| Crystal | Symmetry | Case | Functional | Remark | Result | lab value |
|---|---|---|---|---|---|---|
| low quartz (silicon(IV) oxide) | - | (0001) surface, 7.3 Å thick | r2SCAN | - | EA 4.61 eV | SiO2 (phase not stated): electron affinity = 0.9 eV |
| ZnTe | F-43m | (110) surface, 4.3 Å film | PBEsol | - | mean nearest-neighbor separation 2.554 Å; film thickness t from the outermost nuclear positions 2.605 Å; separation of the closest pair of atoms 2.554 Å | - |
| 2H-indium monoarsenide | - | - | PBEsol | - | unit cell dimension a 4.298 Å; unit-cell parameter c 7.064 Å; crystal density 5.576 g/cm³; mean nearest-neighbor separation 2.636 Å; mean separation ⟨d⟩ between arsenic and its 4 closest neighbors 2.638 Å | a = 4.274 Å (wurtzite); InAs (cubic -43m, F-43m): density = 5672 kg/m³ |
| ferroelectric orthorhombic hafnium(IV) oxide(1 0 0) surface | - | 7.8 Å thick | HSE06@PBE | - | EA 2.52 eV | HfO2 (phase not stated): electron affinity = 2.5 eV |
| Nb2CN | No. 164 | V_N^× center (site 2 of 2), 48 atoms per supercell | SCAN | - | average DOS within approximately ±0.4 eV of the Fermi level 0.406 states/eV per atom | - |
| GaAl2SbAs2 | P3m1 | (11-20) surface, 8.4 Å film | HSEsol | - | EA 3.98 eV | - |
| Mg4SiGe | No. 123 | - | WC | - | bulk modulus B_0 58 GPa | - |
| Cd3Hg3Be5ZnS12 | P31m | - | r2SCAN | - | electron effective mass 0.21 m0 | - |
| K3AgCr2O8 | No. 164 | - | PET-OMat-S (machine-learned potential) | - | volume 16.7 Å3/atom | - |
| sodium iodide | - | slab model of the (110) surface, ~11 Å thick | PBEsol | - | calculated E_g^dir 3.187 eV | - |
| hexagonal perovskite rubidium nickel trichloride | - | - | PBE | - | calculated max. energy gap near E_F 1.229 eV; calculated occupied-unoccupied gap 1.229 eV | - |
| NbWS2Te2 | No. 156 | V_Te^× center (next to 3 Nb), 24 atoms per supercell | rev-vdW-DF2 | doubtful | average DOS within approximately ±0.4 eV of the Fermi level 0.279 states/eV per atom | - |
| chalcopyrite silver indium disulfide | - | Zn_Ag center, 12.5% Zn-doped | PBE | - | calculated max. energy gap near E_F 0.278 eV; calculated occupied-unoccupied gap 0.000 eV | undoped AgInS2 (chalcopyrite, I-42d): band gap = 1.87 eV (direct) |
| barium zinc fluoride(1 1 0) surface | No. 36 | 12.1 Å thick | PBEsol | - | ionisation energy 6.14 eV | - |
| TaSiC2(11-20) surface | No. 160 | 9.6 Å thick | optB88-vdW | - | average DOS within approximately ±0.2 eV of the Fermi level 0.261 states/eV per atom | - |
| monoclinic zirconium(IV) oxide(0 1 0) surface | - | 5.2 Å thick | LDA | - | EA 1.95 eV | ZrO2 (phase not stated): electron affinity = 2.5 eV |
| Al4SbPAs2 | No. 6 | Li_i^× center, 32-atom cell, chemical potentials of the pure elements | PBEsol | - | E_form 0.13 eV | - |
| TlAlPAs(0 1 0) surface | No. 6 | 18.7 Å thick | PBE | - | mean nearest-neighbor separation 2.467 Å; film thickness t from the outermost nuclear positions 17.20 Å; separation of the closest pair of atoms 2.337 Å | - |
| SnSiS2Se2 | No. 6 | 2D form, 1 monolayer | r2SCAN+D3(BJ) | doubtful | EA 5.49 eV | - |
| InAlP2 | No. 115 | Si_Al center, site fraction 1/8 | PBEsol+D3(BJ) | - | calculated max. energy gap near E_F 0.999 eV; calculated occupied-unoccupied gap 0.000 eV | In0.5Al0.5P (zincblende random alloy, F-43m): smallest direct gap = 2.6 eV (film, low-temperature optical absorption) |
| CoAg | P-6m2 | (11-20) surface, 8.0 Å film | PBE | - | net magnetization 0.85 μ_B/atom | - |
| orthorhombic palladium diselenide(1 0 0) surface | - | 15.8 Å thick | PBE | - | average DOS within approximately ±0.2 eV of the Fermi level 0.573 states/eV per atom | - |
| InGa7Sb8 | No. 115 | distant dopant pair | vdW-DF | doubtful: it includes the strain energy of another functional's geometry | pair binding energy (negative = bound) 0.005 eV | - |
| SnSi5(11-20) surface | No. 156 | 6.0 Å film with H-terminated surfaces | PBE | - | EA 3.37 eV | - |